We ran SevenNet-0 (machine-learned potential) on rhombohedral LaAlGa2O6 (space group R-3) and found that its VRH shear modulus G is 58.40 GPa, its Young's modulus (Voigt–Reuss–Hill average) is 153.8 GPa, its C11 is 263.3 GPa, its C12 is 101.7 GPa, its C13 is 71.92 GPa and its C33 is 247.6 GPa.
We ran SevenNet-l3i5 (machine-learned potential) on tetragonal Y3Ag2Al (space group P4/mmm) and found that its lowest optical phonon frequency at Γ (imaginary shown as negative) is 59.75 cm^-1.
We ran r2SCAN on tetragonal BeAgAuGeO4 (space group I-4) and found that its mean atomic volume is 12 Å3/atom.
We ran SevenNet-0 (machine-learned potential) on hexagonal Ni3Al2Bi (space group P-6m2) and found that its formation energy per atom is -0.3 eV per atom.
When hexagonal Na2AgAuTe2 (space group P-6m2) is calculated with LAK, the density of electronic states g(E) within roughly 0.2 eV on either side of the Fermi level is 0.028 states/eV per atom.
When cubic perovskite barium zirconate is calculated with GLLB-SC, the calculated energy gap is 6.2 eV. When it is measured, the band gap is 5.02 eV (powder, diffuse reflectance).
We ran HSE06 on Na3AlAsP (space group C2/m) (remark: doubtful: it includes the strain energy of another functional's geometry) and found that its Na3AlAs2–Na3AlP2 mixing energy (Ibam endmembers as reference) is 1.445 meV/atom.
We ran PET-OMAD-S (machine-learned potential) on cubic Na3YO3 (space group Pm-3m) and found that its lowest optical phonon frequency at Γ (imaginary shown as negative) is 132.2 cm^-1, its orientation-averaged phonon thermal conductivity at room temperature is 8.890 W m⁻¹ K⁻¹ and its mean phonon thermal conductivity κ_ph at room temperature, excluding phonon-isotope scattering is 8.892 W m⁻¹ K⁻¹.
When C15 ZrCr2 (space group Fd-3m) is calculated with r2SCAN, the a is 7.109 Å, the mass per unit volume is 7.219 g/cm³, the nearest-neighbor distance averaged over all atoms is 2.658 Å and the average distance between Zr and its 16 nearest neighbours is 2.980 Å. When it is measured, a = 7.207 Å (C15 Cu2Mg type, high-temperature phase). When ZrCr2 (phase not stated) is measured, the density is 6.8 g/cm³.
We ran r²SCANh on HgZn3SeTe3 (space group R3m) (at 1 GPa) and found that its mean atomic volume is 28 Å3/atom.
We ran HSE06 on orthorhombic ordered Cd0.25Hg0.75Te (space group Amm2) and found that its mean atomic volume is 37 Å3/atom.
We ran PET-OMat-S (machine-learned potential) on Rb3NaI4 (space group Cmmm) and found that its formation energy per atom is -1.5 eV per atom.
When tetragonal MoIr (space group P4/mmm) is calculated with r2SCAN, the mean atomic volume is 15 Å3/atom. As measured, MoIr (Pmma) has a volume of 14.64 Å³/atom (diffraction).
When trigonal ZrSn2O6 (space group P-31m) is calculated with GW (G₀W₀@r²SCAN), the calculated energy gap is 5.2 eV.
We ran PET-MAD-S 1.6 (machine-learned potential) on tetragonal V4Ru6ZnIn (space group I4/mmm) and found that its S-wave velocity of the polycrystalline material is 2.980 km s⁻¹ and its Debye temperature (elastic) is 410.8 K.
We ran PBEsol on orthorhombic Ba2AgMg (space group Amm2) and found that its formation energy per atom is -0.1 eV per atom.